## trigonal Al2RbKGe2O8 (space group P3), (0001) in-plane biaxial strain of +2%
HSE06 results
theoretical direct gap Eg,dir: 5.311 eV

## cubic Ti2SrBaO6 (space group Fm-3m), (001) in-plane biaxial strain of +1.2%
PBE results
theoretical direct gap Eg,dir: 1.750 eV
expt.: Ti2SrBaO6 (alloy, Pm-3m): smallest direct gap 3.96 eV (film, optical transmittance)

## SnO (space group Cmc21)
HSE06@PBE results
theoretical direct gap Eg,dir: 2.396 eV
expt.: SnO (P4/nmm): smallest direct gap 2.5 eV

## YAlN2 (space group P3m1)
PBEsol results
theoretical direct gap Eg,dir: 2.395 eV

## tetragonal TiZrPb2O6 (space group P4/mmm), starting from the P4/mmm structure
PBE results
theoretical direct gap Eg,dir: 2.287 eV

## hexagonal GaS, (0001) plane strained biaxially by +4.5%, remaining dimensions unchanged
r2SCAN results
theoretical direct gap Eg,dir: 1.241 eV
expt.: unstrained GaS (P63/mmc): smallest direct gap 2.79 eV (powder, diffuse reflectance)

## tetragonal TaLa2KO6 (space group P4mm)
HSEsol results
theoretical direct gap Eg,dir: 3.511 eV

## cubic NaH (space group Fm-3m)
LDA results
theoretical direct gap Eg,dir: 4.377 eV

## trigonal YLa5O9 (space group P3m1)
HSE06@PBE results
theoretical direct gap Eg,dir: 5.782 eV

## tetragonal Sn2Si3Ge5 (space group I-4m2)
HSE06 results
theoretical direct gap Eg,dir: 0.680 eV

## hexagonal BN (space group P-6m2), -1% strain applied along the [11-20] axis
GW (G₀W₀@PBE) results
theoretical direct gap Eg,dir: 5.946 eV
expt.: BN (hexagonal (h-BN), P63/mmc): smallest direct gap 6.45 eV (film, doped, 300 K, photocurrent excitation spectroscopy)

## MgHgS2 (space group P-4m2)
HSE06 results
theoretical direct gap Eg,dir: 2.032 eV

## monoclinic GeC5Si2 (space group Cm)
HSE06@PBE results
theoretical direct gap Eg,dir: 2.674 eV

## monoclinic SnZnO2 (space group P21/m)
PBE+D3(BJ) results
theoretical direct gap Eg,dir: 1.464 eV

## SnSe, atomically thin sheet
HSE06 results
theoretical direct gap Eg,dir: 1.618 eV

## monoclinic GeSi2N4 (space group Pm), (100) in-plane biaxial strain of -1.5%
GFN1-xTB (tight binding) results
theoretical direct gap Eg,dir: 4.235 eV